Rb2V2Br3Cl3 in Pm by PBEsol (remark: not the ground state; doubtful: two programs disagree under PBEsol) → largest single-site spin moment (m_max) 2.513 Bohr magnetons, alloy formation enthalpy from the P63/mmc parent compounds RbVBr3 and RbVCl3 14.40 meV atom⁻¹
Au6Sb3Te2Se in Cm, #8 by PET-OMAD-S (machine-learned potential) → vt (polycrystal) 1.315 km s⁻¹, Debye temperature from elastic wave velocities 156.4 K
SnNb in P213, #198 by HISS → electronic DOS in a window of about ±0.2 eV centered on the Fermi energy 0.318 states/eV per atom
Al3InP3As in Pmm2 by LDA → atomic volume 21.7 Å³ per atom
ZnPdSrBa in R3m, #160 by HSE06 → electronic DOS in a window of about ±0.2 eV centered on the Fermi energy 0.550 states/eV per atom
CuAu2SrGe in Imm2, #44 by r²SCAN+SOC → atomic volume 20.7 Å³ per atom
NaNO2 in Imm2, #44 by PBEsol+D3 → calculated energy gap 2.30 eV; vs expt.: optical gap = 3.14 eV (293.15 K, optical absorption edge)
Co2WGeSi2 in P4mm, #99 by r2SCAN → density ρ 9.877 g/cm3, mean NN distance 2.454 Å, a 2.895 Å, lattice parameter c 8.639 Å, mean distance d_avg of the 14 nearest atoms from the W site 2.769 Å
Hg3CdS3Se in R3m, #160 by Stillinger-Weber (force field) → modulus of rigidity (Hill average) 26.10 GPa, E_Hill 68.67 GPa, C11 100.2 GPa, C12 44.37 GPa, C13 41.44 GPa, C33 104.0 GPa
SnAuAs in P3m1, #156 by HSE12s → calculated energy gap 0.00 eV
Rh3K3Te5Se in Cm, #8 by HSE06 → atomic volume 27.1 Å³ per atom
Cs5AuCl4 in I4/mmm by HSE06 → calculated energy gap 3.14 eV
ZnCaO2 in P4/mmm, #123 by r2SCAN → electronic DOS in a window of about ±0.2 eV centered on the Fermi energy 0.043 states/eV per atom
NiRh2Ti in P4/mmm, #123 by AM05 → calculated energy gap 0.00 eV
AgAsCO in P21/m, #11 by MS0 → hole effective mass mh* harmonically averaged over directions 0.461 m_0
Ge4SF6 in R3, at 1.5 GPa by r²SCAN+D3(BJ) → volumetric change -7.853 %
TlZnCsF4 in I4mm, #107, uniaxial strain ε = +3% along [001] by PBEsol → E_strain 1.018 meV atom⁻¹, uniaxial stress (+ tensile, − compressive) 0.885 GPa
TlScGeCl6 in P312, #149 by r2SCAN → atomic volume 30.2 Å³ per atom
Mg5ZnS2Se2Te2 in P1 by r2SCAN → ⟨ε∞⟩ 4.727, n_avg (long-wavelength limit, mean over directions) 2.174
CuAuAgSbTe4 in P222, #16 by PBEsol → atomic volume 25.7 Å³ per atom
NbYSr2O6 in C2/m, #12 by vdW-DF-cx (remark: doubtful) → me* 0.77 m_0
PbZnNa2SeS3 in Cm, #8 by LDA (remark: doubtful: it includes the strain energy of another functional's geometry) → formation energy per atom -0.67 eV per atom
Zn3Cd2MgSe6 in P3m1, #156 by PET-MAD-S 1.6 (machine-learned potential) (remark: without LO-TO splitting) → highest-frequency Γ mode without LO–TO splitting 320 1/cm
vacancy-ordered double perovskite ZrRb2Cl6 in Fm-3m, #225 by r²SCAN+rVV10 → calculated energy gap 3.95 eV